Computed values

| Compound | Space group | Case | Method | Remark | Result | experiment |
|---|---|---|---|---|---|---|
| t-ZrO2 | - | uniaxial strain ε = -1% along [001] | r2SCAN meta-GGA | - | lowest q = 0 optical phonon frequency ν_opt (minus sign if imaginary) 110.2 1/cm; orientation-averaged phonon thermal conductivity at 300 K 6.042 W m⁻¹ K⁻¹; basal-plane (⊥ c) lattice thermal conductivity at T = 300 K 6.735 W m⁻¹ K⁻¹; phonon thermal conductivity along the c-axis at 300 K 4.655 W m⁻¹ K⁻¹; Tr(κ_L)/3 at 300 K with zero isotopic mass variance 6.065 W m⁻¹ K⁻¹ | unstrained ZrO2 (P42/nmc): thermal conductivity 2.3 W/(m K) (TZP ceramic); unstrained ZrO2 (tetragonal (Y-TZP), P42/nmc): thermal conductivity 3 W/(m K) (ceramic, yttria-stabilised); unstrained ZrO2 (tetragonal, P42/nmc): thermal conductivity 2.5 W/(m K) (ceramic, 293 K, Y2O3-stabilised (Y-TZP)) |
| Pd2PtIn3 | P-3m1 | - | r2SCAN meta-GGA | - | density of states N(E) averaged over approximately E_F ± 0.2 eV 0.310 states/eV per atom | - |
| Zn2Ge2P3As | C2, #5 | - | PET-OMAD-S (machine-learned potential) | without LO-TO splitting | highest-frequency Γ mode without LO–TO splitting 375 1/cm | - |
| In2O3 | Pbcn, #60 | biaxially strained by -1.5% in the (010) plane | HSE06 hybrid DFT | - | unit-cell edge length a 7.848 Å; unit-cell parameter b 5.573 Å; unit cell dimension c 5.513 Å; ρ_calc 7.648 g/cm^3; mean distance to the closest neighbouring atom 2.122 Å; minimum first-shell distance around O 2.117 Å | In2O3 (Pbcn): a = 7.929, b = 5.482, c = 5.59 Å (powder, on the paper's own axes); unstrained In2O3 (cubic, Ia-3): density 7.18 g/cm³ (298 K) |
| RhPtRuAl3 | P4mm | - | DFT (PBEsol) | - | K_0 213 GPa | - |
| ordered Hf0.5Zr0.5B2 | P6/mmm, #191 | - | PET-OMAD-S (machine-learned potential) | - | elastic modulus C44 222.1 GPa; VRH Poisson's ratio 0.146; polycrystalline longitudinal sound velocity 7.544 km s⁻¹; aggregate shear-wave velocity V_S 4.857 km s⁻¹; Debye temperature from elastic constants 738.9 K | - |
| Zr4Cd | I4/mmm, #139 | - | DFT-LDA | doubtful: it includes the strain energy of another functional's geometry | formation energy per atom -0.06 eV per atom | - |
| Ti2WZn | Fm-3m, #225 | - | r2SCAN meta-GGA | - | ρ_calc 9.213 g/cm^3; mean distance to the closest neighbouring atom 2.723 Å; unit-cell edge length a 6.289 Å; average of the 12 shortest interatomic distances from the W site 2.864 Å | - |
| CuAgCdSnS4 | I-4 | - | HSE12 | - | direction-averaged hole mass m_h (harmonic mean) 0.423 m_e | - |
| Pd3Sn | I4/mmm, #139 | lattice fixed to that of Ni3Sn | HSE06 hybrid DFT | - | density of states N(E) averaged over approximately E_F ± 0.2 eV 0.205 states/eV per atom; ⟨v_F⟩ 12.35 10⁵ m/s | - |
| ZrSi5C6 | R3, #146 | - | r2SCAN meta-GGA | - | ρ_calc 3.760 g/cm^3; mean distance to the closest neighbouring atom 1.901 Å; unit-cell edge length a 5.547 Å; unit cell dimension c 15.10 Å; average of the 4 shortest interatomic distances from the Zr site 2.178 Å | - |
| VWRhNi | Pmmm, #47 | - | DFT-LDA | - | volume 12.7 Å³ per atom | - |
| GaAl3AsSb3 | P3m1 | -1.2% uniaxial strain along [0001] | HSE06 hybrid DFT | - | computed lowest direct bandgap 0.265 eV; energy difference ΔE with respect to the unstrained lattice 1.508 meV atom⁻¹; uniaxial stress (+ tensile, − compressive) -1.440 GPa | - |
| MoPt5 | P2/m, #10 | - | r2SCAN meta-GGA | - | unit-cell edge length a 3.912 Å; unit-cell parameter b 3.959 Å; unit cell dimension c 6.228 Å; ρ_calc 19.43 g/cm^3; mean distance to the closest neighbouring atom 2.728 Å; mean interatomic distance between molybdenum and its 12 nearest neighbouring atoms 2.754 Å | - |
| Fr2Rb2CuAg3Te4 | Cm | - | HSEsol | - | volume 34.6 Å³ per atom | - |
| Heusler ScCu2Ga | Fm-3m | - | BEEF-vdW | - | density of states N(E) averaged over approximately E_F ± 0.2 eV 0.358 states/eV per atom; ⟨v_F⟩ 6.033 10⁵ m/s | - |